DFT-r2SCAN gives ordered In0.25Ga0.75P0.25Sb0.75 (No. 25) a lattice parameter a of 4.281 angstrom, a cell length b of 8.620 angstrom, a c of 6.046 angstrom, a mass per unit volume of 5.360 g/cm^3 and an average nearest-neighbor distance of 2.559 angstrom.
TM gives HfLa2MgO6 (No. 148) a V/N of 13 Å³ per atom.
HSE12s gives Mo2Ba2NO5 (No. 123) a DOS within ~0.2 eV of EF of 0.203 states/eV per atom.
DFT-PBEsol predicts that LaNbCo4 (F-43m) has a DOS within ~0.2 eV of EF of 1.301 states/eV per atom.
vdW-DF-C09 predicts that Ni4AuIn (C2/m) (at 5 GPa) has a V/N of 13 Å³ per atom.
PET-OMAD-S+D3(BJ) (machine-learned potential) predicts that C22H24S2 (P-1) (at 2 GPa) has a V/N of 8 Å³ per atom. Experiment gives C22H24S2 (P-1) at ambient pressure a volume of 9.79 Å³/atom (300 K, diffraction).
DFT-r2SCAN predicts that Al8Cu3PtRu4 (No. 38) has a formation enthalpy of -0.7 eV per atom.
DFT-r2SCAN predicts that In4NP2As (No. 6) (ε_biax = -2% in the (100) plane) has a lattice parameter a of 6.689 angstrom, a cell length b of 3.948 angstrom, a c of 6.897 angstrom, a mass per unit volume of 5.563 g/cm^3, an average nearest-neighbor distance of 2.358 angstrom and a distance from arsenic to the closest atom in its first coordination shell of 2.588 angstrom.